Calculated properties

Measurements on the (001) surface of Ta (Im-3m) find a work function of 4.15 eV (single crystal, (001) face). The (001) face of bcc tantalum (film thickness 10.0 Å) was studied in DFT (PBE), where its work function equals 3.81 eV. As measured, Cd (P63/mmc) has a work function of 4.08 eV. Within PBE+D3(BJ)+SOC, the (001) face of cadmium (Cd) (Fm3̄m, #225) (film thickness 11.3 Å) is found to have a work function of 4.16 eV. Within DFT (PBEsol), the (010) face of CdCoF₄ (Cmmm, #65) (film thickness 3.5 Å) is found to have a work function of 5.13 eV. Within WC, the (010) surface of Hf2TiC3 (Immm) (9.0 Å film) is found to have a work function of 4.06 eV. The (0001) surface of Mo2As2O (R-3m) (12.6 Å film) was studied in DFT (r2SCAN), where its work function equals 4.82 eV. The (112̄0) face of GaHf (P6̄m2, #187) (film thickness 9.4 Å) was studied in DFT (PBE), where its work function equals 3.18 eV. The (100) face of CuH₂ (P4₂/mnm, #136) (film thickness 8.3 Å) was studied in DFT (LDA), where its work function equals 5.50 eV. The (101) face of CoNiSi₄ (P4/mmm, #123) (film thickness 6.2 Å) was studied in DFT (PBEsol), where its work function equals 5.06 eV. The (100) face of MnP-type platinum monogermanide (film thickness 8.7 Å) was studied in DFT (PBE), where its work function equals 4.80 eV. Within DFT (r2SCAN), a 2D slab of GaSbSe₂Te (R3m, #160) (2-layer stack) (remark: doubtful) is found to have a work function of 4.13 eV. Within r2SCAN+rVV10, the (010) face of CN₂VW₂ (Amm2, #38) (film thickness 7.1 Å) is found to have a work function of 4.66 eV. Within PBE+D3(BJ), the (111) surface of L12 Ag3Mg (Pm-3m) (7.2 Å film) (remark: doubtful: the k-mesh, or the interpolation on it, may be too coarse) is found to have a work function of 4.24 eV. Within DFT (r2SCAN), the (10-11) surface of GeSb2Se2Te2 (R-3m) (7.1 Å film) is found to have a work function of 4.67 eV. The (001) face of AlW₂ (Fmmm, #69) (film thickness 19.6 Å) was studied in DFT (r2SCAN), where its work function equals 5.71 eV. Experiment gives Fe2B (I4/mcm) a work function of 3.3 eV. Within DFT (PBEsol), the (101) face of diiron boride (Fe₂B) (I4/mcm, #140) (film thickness 4.8 Å) is found to have a work function of 4.45 eV. Within DFT (PBE), the (100) face of GeNiPtSi (Pmn2₁, #31) (film thickness 7.1 Å) is found to have a work function of 4.70 eV. Experimentally, NbC (Fm-3m) has a work function of 4.02 eV (298 K). The (001) surface of rock-salt NbC (Fm-3m) (9.0 Å film) was studied in DFT (PBE), where its work function equals 3.60 eV. In experiments on Te (A8, P3121), the work function is 4.76 eV (photoelectric). Within DFT (r2SCAN), the (0001) face of trigonal tellurium (film thickness 9.9 Å) is found to have a work function of 4.66 eV. Within DFT (PBE), a film, in (110) orientation, of nickel monoaluminide (NiAl) (approximately 14 Å thick) is found to have a work function of 4.76 eV. Within DFT (PBEsol), the (101̄0) face of C₂MnNb (P6₃/mmc, #194) (film thickness 12.2 Å) (remark: doubtful) is found to have a work function of 4.63 eV. Within DFT (LDA), the (001) face of FeS₄Ti₂ (C2/m, #12) (film thickness 10.0 Å) (remark: doubtful) is found to have a work function of 5.22 eV. In the lab, the (110) surface of K (Im-3m) shows a work function of 2.39 eV (single crystal, (110) face). Within DFT (r2SCAN), the (110) face of potassium (K) (Im3̄m, #229) (film thickness 11.2 Å) is found to have a work function of 2.42 eV. Within DFT (PBE), a film, in (110) orientation, of ordered Sc₀.₅In₀.₅N (film thickness ~9 Å, {100}-oriented with respect to the parent cubic axes, Y in place of the outermost Sc) is found to have a work function of 3.26 eV. Within vdW-DF-cx, the (001) surface of rock-salt ScBi (Fm-3m) (14.9 Å film) is found to have a work function of 4.25 eV. The (010) face of Ge₂MoSi₂W (Amm2, #38) (film thickness 9.3 Å) was studied in DFT (PBE), where its work function equals 4.32 eV. Within DFT (PBE), the (100) face of Cu₂RhZr₃ (Cmmm, #65) (film thickness 9.1 Å) is found to have a work function of 3.71 eV. Within DFT (PBEsol), the (001) face of Al₄Ni₃ (C2/m, #12) (film thickness 13.5 Å) is found to have a work function of 4.45 eV. A 2D slab of PdS₆Ta₂ (C2/m, #12) (layer count 1) was studied in PBE+D3(BJ), where its work function equals 5.46 eV. Within DFT (LDA), the (100) face of CaPd₂Si₂ (I4/mmm, #139) (film thickness 6.2 Å) is found to have a work function of 3.97 eV. As measured, NbSi2 (P6222) has a work function of 4.2 eV. The (0001) face of C40 niobium disilicide (P6₂22, #180) (film thickness 8.8 Å) was studied in DFT (PBE), where its work function equals 3.82 eV. Au substituting for Ge in a sheet of GeBiSbTe4 (1 in 4) was studied in LAK (remark: doubtful), where its work function equals 5.14 eV. Within DFT (PBEsol), the (112̄0) face of ordered Hf₀.₅Zr₀.₅N (P6̄m2, #187) (film thickness 6.3 Å) is found to have a work function of 3.86 eV.